Calculations on TaNbSe8I (space group I422) with MACE-MPA-0 (machine-learned potential) yield an energy relative to the composition-weighted average of Ta2Se8I and Nb2Se8I in their I422 forms of -3.057 meV per atom.

With DFT (PBEsol), we obtain for the (10-10) surface of NbZrC2 (space group R-3m, #166) (4.6 Å slab) an E_vac − E_F of 4.1 eV.

With DFT (PBEsol), we obtain for Na3NO3 (space group I4cm, #108) a calculated width of the largest electronic gap close to E_F of 2.538 eV and a calculated electronic gap between occupied and empty levels of 1.062 eV.

With r2SCAN+SOC, we obtain for the (11-20) surface of WRu (space group R-3m) (4.1 Å film) an E_vac − E_F of 4.1 eV.

With DFT-LDA, we obtain for a substitutional As impurity at the P site (AsP) (6-fold site) in CrTiP (space group P-62m, #189) (with 16.7% arsenic) an average DOS within approximately ±0.4 eV of the Fermi level of 0.600 states/eV per atom.

Calculations on the (100) surface of Mg2HgSeTe2 (space group Imm2, #44) (9.0 Å slab) with DFT (PBEsol) yield an average distance from each atom to its closest neighbor of 2.668 angstrom, an extent of the slab's atomic coordinates along the surface normal of 7.191 angstrom and a closest atom–atom distance of 2.556 angstrom.

Calculations on a film, in (11-20) orientation, of NbTaC (~9 Å thick, outermost Ta replaced by V) with r2SCAN meta-GGA (remark: doubtful) yield an E_vac − E_F of 3.5 eV.

With revPBE, we obtain for the (100) surface of Ag2Se (space group P212121) (6.7 Å film) a VBM depth below vacuum of 5.1 eV.

With DFT (PBE), we obtain for Al4Zr3HfN8 (space group P-3m1, #164) a calculated E_gap of 0.0 eV.

With DFT (PBEsol), we obtain for the (11-20) surface of CGeSi6 (space group P3m1, #156) (5.5 Å slab) (remark: doubtful: it includes the strain energy of another functional's geometry) an E_surf of 0.9 J/m^2.

With DFT (PBE), we obtain for the (010) surface of Tl3AsSe2S (space group Cm, #8) (14.4 Å slab) a conduction band minimum below the vacuum level of 3.5 eV.

With PBE+D3(BJ), we obtain for YCBr (space group C2/m) an average spacing between neighboring layers of 9.788 angstrom.

With PET-MAD-S 1.6+D3(BJ) (machine-learned potential), we obtain for Al2Ga4InYN8 (space group Pm, #6) a formation energy of -0.9 eV/atom.

Calculations on CoNi2Si6 (space group P-3m1) with r2SCAN meta-GGA yield an average DOS within approximately ±0.4 eV of the Fermi level of 0.174 states/eV per atom.

Calculations on AlGa2F9 (space group P-3m1) with DFT (PBEsol) yield a calculated E_gap of 5.1 eV.

Calculations on the (11-20) surface of MoZrN2 (space group P-6m2, #187) (6.0 Å slab) with r2SCAN meta-GGA yield an E_vac − E_F of 3.6 eV.

Calculations on the (100) surface of HfO2 (space group Pca21) (10.4 Å film) with DFT-LDA (remark: doubtful: it includes the strain energy of another functional's geometry) yield an E_surf of 1.9 J/m^2.

With rev-vdW-DF2, we obtain for Pb3MgO4 (space group P4mm, #99) a lattice constant a of 4.016 angstrom.

Calculations on AlGa2In3N6 (space group P3m1, #156) with r2SCAN meta-GGA yield a calculated width of the largest electronic gap close to E_F of 0.638 eV and a calculated electronic gap between occupied and empty levels of 0.638 eV.

Calculations on the (110) surface of In2Si2O7 (space group C2/m) (10.4 Å film) with DFT (PBEsol) yield a VBM depth below vacuum of 7.3 eV.

With DFT (PBE), we obtain for FeMn3Li4As4O16 (space group Pm, #6) (remark: not the ground state) a net magnetic moment μ of 0.7 μB/atom.

Calculations on Al3GaO6 (space group Cm) with MACE-MPA-0+D3(BJ) (machine-learned potential) yield an energy relative to the composition-weighted average of Al2O3 and Ga2O3 in their C2/m forms of 1.879 meV per atom.

Calculations on CdZnS2 (space group P-4m2, #115) with PBEsol+D3(BJ) yield a θ_D from elastic constants of 270.0 K.

Calculations on the (010) surface of SnVNb2 (space group Ama2, #40) (11.0 Å slab) with DFT (PBE) yield an E_surf of 2.0 J/m^2.

With DFT (PBE), we obtain for MgSiN2 (space group R-3m) a lattice constant a of 2.850 angstrom and a lattice parameter c of 14.68 angstrom. Experimentally, MgSiN2 (R-3m) has a = 2.838, c = 14.558 Å (powder).

With LAK, we obtain for the (110) surface of SnGe5 (space group C2/m, #12) (H-terminated 7.9 Å slab) (remark: doubtful: it includes the strain energy of another functional's geometry) a surface energy γ relative to the bulk crystal and gas-phase H2 of 0.297 J/m^2.

Calculations on the (010) surface of AlGa2N3 (space group Immm, #71) (8.3 Å slab) with LAK yield a calculated direct band gap of 2.343 eV. Experiment gives AlGa2N3 (alloy, P63mc) a band gap of 4.09 eV (film, photoluminescence peak).

Calculations on Tl2TiF6 (space group P-3m1) with DFT (PBEsol) yield a formation energy of -2.7 eV/atom.

Calculations on the (100) surface of Mo2Nb (space group Fmmm, #69) (8.0 Å slab) with DFT (PBEsol) (remark: doubtful: it includes the strain energy of another functional's geometry) yield an E_surf of 3.4 J/m^2.

With r2SCAN+rVV10, we obtain for a substitutional Ge impurity at the Si site (GeSi) (next to 4 Co) in NiCo2Si6 (space group P-3m1, #164) (on 1 of 24 sublattice sites) an average DOS within approximately ±0.4 eV of the Fermi level of 0.236 states/eV per atom.

Calculations on MgSr (space group Cmmm, #65) with r2SCAN meta-GGA (remark: doubtful: the cell and its end members may not have kept one structure) yield a mixing energy relative to Sr and Mg in the P63/mmc structure of -53.00 meV per atom.

With PET-OMat-S (machine-learned potential), we obtain for Pt2GeSi (space group Pmma, #51) a formation energy of -0.5 eV/atom.